Simulation summary

Within DFT-HSE06, La<sub>2</sub>AgIn<sub>3</sub> [P3m1] is found to have a calculated band gap E<sub>g</sub> of 0.0 eV.
SrCa<sub>3</sub>Ag<sub>3</sub>Pd [Pmm2] was studied in MACE-MPA-0 (machine-learned potential), where its average volume per atom equals 26 Å^3/atom.
Within HISS, orthorhombic AgCNS is found to have a calculated largest spacing between adjacent energy levels near the Fermi level of 3.998 eV and a calculated highest occupied to lowest unoccupied eigenvalue gap of 3.998 eV. Measurements on AgCNS (C2/c) find a band gap of 3.4 eV (powder, nanostructure, diffuse reflectance).
LaTaN2O [P21/m] was studied in MACE-MPA-0 (machine-learned potential) (remark: without LO-TO splitting), where its highest Γ-point phonon frequency equals 768 cm^-1.
Within WC, the (001) NaCl-type GdBi surface (film 15.7 angstroms in thickness) is found to have a largest single-site spin moment (m<sub>max</sub>) of 6.949 μB.
Substitutional Sb on the S site (SbS) (site 3 of 9) in a sheet of ordered Hf<sub>0.6</sub>Zr<sub>0.4</sub>S<sub>1.8</sub>Te<sub>0.2</sub> (1 in every 18 substituted) was studied in DFT-HSE06, where its calculated largest spacing between adjacent energy levels near the Fermi level equals 0.344 eV and its calculated highest occupied to lowest unoccupied eigenvalue gap equals 0.000 eV.
the (001) Ca<sub>2</sub>ScO<sub>3</sub> surface [Immm] (film 19.7 angstroms in thickness) was studied in DFT-r2SCAN, where its WF equals 3.4 eV.
Within DFT-PBEsol, neutral Al on the In site (AlIn) (site 2 of 4) in ordered In<sub>0.875</sub>Al<sub>0.125</sub>Sb [Amm2] (relative to the pure elements, supercell of 32 atoms) is found to have an E<sub>form</sub> of -0.1 eV.
Substitutional Te on the I site (TeI) in Sr<sub>2</sub>H<sub>2</sub>BrI [P4mm] (1 in every 8 substituted) was studied in DFT-r2SCAN, where its M<sub>tot</sub> per cell equals 1 μB.
The (11-20) surface of Mg2CdHgTe4 [P3m1] (11.4 Å film) was studied in SOGGA, where its electron affinity χ equals 3.9 eV.
Substitutional Si on the Ge site (SiGe) in HfGe [Fm-3m] (1 in every 16 substituted) was studied in N12, where its electronic DOS in a window of about ±0.4 eV centered on the Fermi energy equals 0.275 states/eV per atom.
Within DFT-r2SCAN, Ba<sub>2</sub>AuIn<sub>3</sub>Al<sub>4</sub> [P-4m2] is found to have an electronic DOS in a window of about ±0.4 eV centered on the Fermi energy of 0.355 states/eV per atom.
Within DFT-HSE06, ScPd6PbGe [P-6] is found to have a B<sub>0</sub> of 133 GPa.
the (110) RbSb<sub>2</sub> surface [C2/m] (film 4.0 angstroms in thickness) was studied in DFT-PBEsol, where its surface energy equals 0.3 J/m².
Within r2SCAN+SOC, LaRuNAs [P4/nmm] (remark: doubtful: it includes the strain energy of another functional's geometry) is found to have a formation enthalpy of -1.0 eV atom⁻¹.
Within PET-MAD-S 1.6 (machine-learned potential), Pd<sub>3</sub>Au<sub>2</sub>SnAs<sub>2</sub> [Cm] (remark: doubtful: it relaxed to a cell whose proportions differ from the given one's by over 8%) is found to have an average volume per atom of 18 Å^3/atom.